Simulation summary

When Hf2TiC3 (space group P-3m1, #164) is calculated with r2SCAN, the volume per atom is 11.7 Å3/atom. As measured, Pt2Si (I4/mmm) at ambient pressure has a volume of 15.49 Å³/atom (diffraction). We ran PBE on Pt2Si (space group I4/mmm, #139) (under an applied pressure of 3 GPa) and found that its volume per atom is 15.7 Å3/atom. We ran PET-MAD-S 1.6 (machine-learned potential) on Al2BAs3 (space group P3m1) (+2.4% shear strain between [1-100] and [0001]) and found that its isotropic average of the lattice thermal conductivity tensor at room temperature is 45.45 W/m-K, its in-plane (⊥ c) lattice thermal conductivity at room temperature is 46.69 W/m-K, its c-axis phonon thermal conductivity κph at room temperature is 42.99 W/m-K and its average lattice thermal conductivity of the isotopically pure crystal at room temperature is 45.70 W/m-K. We ran PBEsol on CaCuO2 (space group P4/mmm, #123) (under an applied pressure of 5 GPa) and found that its D(E) averaged from about 0.2 eV below to about 0.2 eV above EF is 0.172 states/eV per atom, its ⟨vF⟩ is 6.777 10⁵ m/s, its polarization-averaged intraband plasma energy is 4.443 eV, its ħω_p,ab is 5.420 eV, its Drude plasma energy ħω_p along the c axis is 0.674 eV and its direction-averaged ρλ is 17.73 10⁻¹⁶ Ω m². In the lab, unstrained SiC (zincblende, F-43m) shows an electron mass of 0.31 m_e. When 3C-SiC (space group F-43m, #216) (+1.8% shear, axes [001] and [110]) is calculated with r2SCAN (remark: doubtful), the effective mass of electrons is 0.29 mₑ. When BaS (Fm-3m) is measured, the smallest direct gap is 3.94 eV (NaCl structure, 2 K, at X). When rock-salt BaS (space group Fm-3m, #225) is calculated with HSE06, the calculated smallest direct gap is 3.269 eV. We ran HSE06@PBE on SiS2 (space group P3_221, #154) and found that its calculated E_gap is 3.34 eV. When Al2PN (space group P-4m2, #115) is calculated with PBE, the VRH shear modulus G is 61.41 GPa, the VRH-averaged elastic modulus E is 157.1 GPa, the single-crystal elastic constant C11 is 193.7 GPa, the single-crystal elastic constant C12 is 71.63 GPa, the single-crystal elastic constant C13 is 94.84 GPa and the single-crystal elastic constant C33 is 157.9 GPa. We ran GFN1-xTB (tight binding) on Cu (-2.25% biaxial strain parallel to (001)) and found that its total energy per atom referenced to zero strain is 2.036 meV per atom and its ⟨σ∥⟩ (tension positive) is -1.366 GPa. When Cd2STe (space group P-4m2) (-0.75% biaxial strain in the (001) plane) is calculated with PBEsol, the out-of-plane strain ε⊥ for the (001) orientation is 1.074 %. When B2NP (space group I-42d) is calculated with vdW-DF-C09 (remark: doubtful: it includes the strain energy of another functional's geometry), the E_form is -0.67 eV atom⁻¹. We ran PET-OMAD-S (machine-learned potential) on Pd2CuIn (space group P-6m2) and found that its lowest optical-branch frequency at the BZ center (negative for an imaginary mode) is 81.52 cm-1. We ran PBEsol on Li7Zn (space group P-6m2, #187) (remark: doubtful) and found that its enthalpy of mixing ΔH_mix with respect to pure P63/mmc lithium and P63/mmc zinc is -22.41 meV per atom. We ran PBEsol on BaGaGeH (space group P3m1, #156) and found that its volume per atom is 20.5 Å3/atom. We ran PBEsol on BeWO4 (space group F-43m, #216) and found that its volume per atom is 20.0 Å3/atom. When α-GeTe (space group R3m) (+1% biaxial strain in the (0001) plane) is calculated with PBE, the total energy per atom referenced to zero strain is 1.361 meV per atom and the ⟨σ∥⟩ (tension positive) is 0.864 GPa. We ran PBEsol on TiWC (space group R3m, #160) and found that its E_form is -0.43 eV atom⁻¹. When C15 LaPt2 is calculated with PET-OMAD-S (machine-learned potential), the VRH shear modulus G is 56.09 GPa, the VRH-averaged elastic modulus E is 149.0 GPa, the single-crystal elastic constant C11 is 202.7 GPa, the single-crystal elastic constant C12 is 115.8 GPa, the single-crystal elastic constant C44 is 66.52 GPa and the VRH Poisson's ratio is 0.328. When Mg (P63/mmc) is measured, the volume is 23.24 Å³/atom (diffraction). We ran PBE on hcp Mg and found that its volume per atom is 22.8 Å3/atom. When MoGeC2 (space group R3m, #160) (keeping the MoSiC2 lattice) is calculated with PBEsol, the D(E) averaged from about 0.2 eV below to about 0.2 eV above EF is 0.337 states/eV per atom, the ⟨vF⟩ is 3.647 10⁵ m/s, the polarization-averaged intraband plasma energy is 3.405 eV, the ħω_p,ab is 3.825 eV, the Drude plasma energy ħω_p along the c axis is 2.350 eV and the direction-averaged ρλ is 18.67 10⁻¹⁶ Ω m². As measured, PtS (P42/mmc) at ambient pressure has a band gap of 1.4 eV (powder, diffuse reflectance). When cooperite (PtS) (under an applied pressure of 12 GPa) is calculated with HSEsol, the calculated E_gap is 1.44 eV. As measured, TaAs2 (C2/m) has a density of 10.34 g/cm³ (NbAs2 type, X-ray density, X-ray diffraction) and a = 9.338, b = 3.385, c = 7.757 Å (monoclinic NbAs2-type, single crystal, 300 K, single-crystal X-ray diffraction, on the paper's own axes). We ran PBEsol on TaAs2 (space group C2/m, #12) and found that its density is 10.35 g/cm^3, its mean NN distance is 2.595 Å, its unit-cell parameter a is 9.345 Å, its lattice parameter b is 3.372 Å, its lattice constant c is 7.753 Å and its conventional-cell β is 119.7 degrees. In the lab, unstrained C (graphite, P63/mmc) shows a band gap of 0.0 eV (0 K). When 2H graphite (C) (+1.2% biaxial strain parallel to (0001)) is calculated with HSE06, the calculated E_gap is 0.00 eV. We ran PBE+D2 on Ga2AlPSb2 (space group I-4m2) (on the lattice of Ga2AlPAs2) and found that its directionally averaged hole effective mass (harmonic mean) is 0.187 mₑ. As measured, unstrained Ti (P63/mmc) has a resistivity of 45.35 μΩ cm (single crystal, in the basal plane, 273 K). As measured, unstrained Ti (hcp, P63/mmc) has an electron–phonon coupling constant of 0.38. As measured, unstrained Ti (hexagonal, P63/mmc) has a resistivity of 48 μΩ cm (single crystal, along c, 298 K). When fcc Ti (+1.6% biaxial strain parallel to (111)) is calculated with r2SCAN, the phonon resistivity ρph perpendicular to c at room temperature is 43.62 μΩ cm, the ρc (phonon-limited, 300 K) is 44.29 μΩ cm, the total EPC strength λ is 1.179 and the mean free path le of conduction electrons at room temperature is 1.609 nm. When Al (space group Fm-3m) (-0.8% biaxial strain in the (111) plane) is calculated with AM05, the product of resistivity and electron mean free path in the ab plane is 5.159 10⁻¹⁶ Ω m², the ρ0 × λ (∥ c) is 4.921 10⁻¹⁶ Ω m², the total energy per atom referenced to zero strain is 0.614 meV per atom and the ⟨σ∥⟩ (tension positive) is -1.217 GPa. When AlBN2 (space group R3m) (+1.5% biaxial strain in the (0001) plane) is calculated with PBEsol, the out-of-plane strain ε⊥ for the (0001) orientation is -0.419 %. We ran PET-OMAD-S (machine-learned potential) on Nb3In (space group Fm-3m, #225) and found that its maximum zone-centre phonon frequency ω_max of the modelled cell is 212.6 cm-1 and its enthalpy of mixing ΔH_mix with respect to pure Im-3m niobium and Im-3m indium is 74.81 meV per atom. We ran optB88-vdW on HgZn2SSe2 (space group I-4m2, #119) and found that its volume per atom is 23.8 Å3/atom. When AgPb (space group P4/mmm, #123) is calculated with PW91, the calculated E_gap is 0.00 eV. When Ti2Ag (I4/mmm) is measured, a = 2.95 Å (MoSi2 type (C11b)). We ran PBEsol on Ti2Ag (space group I4/mmm, #139) and found that its unit-cell parameter a is 2.900 Å, its lattice constant c is 11.85 Å, its density is 6.789 g/cm^3, its mean NN distance is 2.808 Å, its smallest first-neighbour distance of titanium is 2.769 Å and its longest Ti–X distance (X = first-shell neighbor) is 2.900 Å. When SrCd2Si2 (space group I4/mmm) (on the lattice of SrCd2Ge2) is calculated with WC, the D(E) averaged from about 0.2 eV below to about 0.2 eV above EF is 0.423 states/eV per atom.